Calculated properties

Experiment gives Ni2CuAl (alloy, Pm-3m) a formation enthalpy of -155.6 kJ/mol (high-temperature direct reaction calorimetry). We ran PBEsol on Ni2CuAl (P4/mmm) and found that its ΔH_f is -0.42 eV/atom.
We ran OFR2 on BaLiN (I4mm) and found that its ΔH_f is -0.04 eV/atom.
We ran PBEsol on V6PtIn (Pm-3) and found that its ΔH_f is -0.16 eV/atom.
When Pb3SiGe4 (Pmm2) is calculated with r2SCAN, the ΔH_f is 0.22 eV/atom.
When YRh2PtB (P4/mmm) is calculated with rev-vdW-DF2, the ΔH_f is -0.84 eV/atom.
We ran r2SCAN+rVV10 on MnCo2Pb3 (Cmmm) and found that its ΔH_f is 0.20 eV/atom.
When Pb4Mg3Se2Te5 (R3m) is calculated with PBEsol, the ΔH_f is -0.48 eV/atom.
We ran PET-OMat-S (machine-learned potential) on Mg2PtRhCu4 (I4/mmm) and found that its ΔH_f is -0.29 eV/atom.